wurtzite ZnS
functional: Stillinger-Weber (force field)
c44: 20.40 GPa
Hill-averaged Poisson ratio: 0.372
longitudinal wave velocity of the polycrystalline aggregate: 5.163 km/s
transverse acoustic velocity vT in polycrystalline form: 2.330 km/s
Debye temperature from elastic wave velocities: 289.4 K
expt.: C44 = 28 GPa (single crystal, ultrasonic), Poisson's ratio = 0.31 (single crystal); ZnS (F-43m): longitudinal speed of sound = 5.398 km/s (295 K, Voigt-Reuss-Hill average of measured elastic constants), transverse speed of sound = 2.78 km/s (from the shear modulus and density); ZnS (phase not stated): Debye temperature = 315 K

Nb3V3GaGe (R3)
functional: PET-OMAD-S (machine-learned potential)
c44: 63.66 GPa
Hill-averaged Poisson ratio: 0.340
longitudinal wave velocity of the polycrystalline aggregate: 5.399 km/s
transverse acoustic velocity vT in polycrystalline form: 2.657 km/s
Debye temperature from elastic wave velocities: 360.7 K